Calculated properties

formula  symmetry  case  measured  functional  remark  result
MgSc2ZrO  P4/mmm, #123  -  -  LDA  -  B_0 112 GPa
ScBa2TaO6  Amm2, #38  -  -  AM05  -  volume 14 Å³/atom
Au2AgIn  I-4m2, #119  -  -  r2SCAN  -  heat of formation -0.1 eV/atom
VCo  Pm-3m  -  -  HSE06  -  volume 12 Å³/atom
LiAuO2  C2/m  -  -  PBEsol  -  electron effective mass m* 0.59 m₀
Zr2InC  R3m, #160  -  Zr2InC (P63/mmc): density 7.1 g/cm³ (theoretical density from lattice parameters)  r2SCAN  -  ρ_calc 6.974 g/cc; mean nearest-neighbor separation 2.520 Å; lattice parameter along the a axis 3.353 Å; c-axis lattice parameter 22.69 Å; ⟨d⟩ from the C site to its 6 NNs 2.300 Å
HgZnSTe  I212121, #24  uniaxial [001] strain of +0.75%  -  r2SCAN  -  calculated band-gap energy 0.7 eV
ordered In0.2Al0.8P  I-4, #82  -  -  HISS+SOC  without LO-TO splitting  maximum zone-center phonon frequency (no LO-TO splitting) 454 cm⁻¹
Ca3Lu4O9  R32, #155  -  -  LDA  -  calculated band-gap energy 3.3 eV
ZrTiAgIn  P4mm, #99  -  -  HSEsol  -  calculated band-gap energy 0.0 eV
Bi4SeTe5  R-3m  -1.6% uniaxial strain along [1-100]  -  r2SCAN+rVV10  -  strain energy E_s 1.481 meV/atom; uniaxial stress (tension positive) -0.866 GPa
SnZnS2  P3m1  -  -  PBEsol  -  volume 22 Å³/atom
In4AlBi4Sb  P1, #1  -  -  HSE06  doubtful: it includes the strain energy of another functional's geometry  heat of formation -0.1 eV/atom
ordered Ga0.2Al0.8N  I4/m, #87  -  -  PBEsol  -  θ_D from elastic constants 1052 K
wurtzite indium monoarsenide  P63mc, #186  (0001) in-plane biaxial strain of -3%  unstrained InAs (F-43m): volume 27.79 Å³/atom (diffraction)  r2SCAN  -  volume 27 Å³/atom
PbBi2TiO6  R3  on the lattice of PbBi2ZrO6  -  HSE06  without LO-TO splitting  maximum zone-center phonon frequency (no LO-TO splitting) 630 cm⁻¹
Y4Hf3ZrSb4  C2/m, #12  -  -  optB86b-vdW  doubtful: it includes the strain energy of another functional's geometry  heat of formation -0.8 eV/atom
HfNb2Se6  P-31m  -  -  SCAN+rVV10  -  heat of formation -1.0 eV/atom
SnInSeS  R3m  -  -  PBEsol  -  heat of formation -0.4 eV/atom
CdO  Fm-3m  -2.25% biaxial strain in the (110) plane  -  PET-OMAD-S (machine-learned potential)  -  min. optical phonon freq. at Γ (imag. as negative) 246.0 cm⁻¹
PdSe2 (palladium diselenide)  Pbca, #61  uniaxial [100] strain of -2%  unstrained PdSe2 (Pbca): volume 21.20 Å³/atom (diffraction)  optB86b-vdW  -  volume 20 Å³/atom
MgSc2Pd3  P4/mmm, #123  P = 10 GPa  -  MS-PBEl  doubtful  density of states N(E) averaged over approximately E_F ± 0.2 eV 0.449 states/eV per atom
ZnGeN2 (zinc germanium dinitride)  I-42d, #122  (001) in-plane biaxial strain of -1%  ZnGeN2 (phase not stated): electron mobility 17 cm²/(V s) (298 K, Hall mobility, highest among MOCVD films on sapphire, unintentional n-type 2e18-2e19 cm-3)  PBEsol on HSE06 bands with spin–orbit coupling  -  electron mobility averaged over all directions at room temperature 1145 cm²/(V s); average electron mobility μ_e parallel to the strain plane at room temperature 1112 cm²/(V s); μ_e at room temperature (⊥ strained plane) 1210 cm²/(V s); direction-averaged hole drift mobility at room temperature 74.99 cm²/(V s); average hole mobility in the strained plane at room temperature 68.71 cm²/(V s); μ_p normal to the strained plane at room temperature 87.56 cm²/(V s)
Pd2Si3  P63/mmc, #194  -  -  MVS  -  density of states N(E) averaged over approximately E_F ± 0.2 eV 0.243 states/eV per atom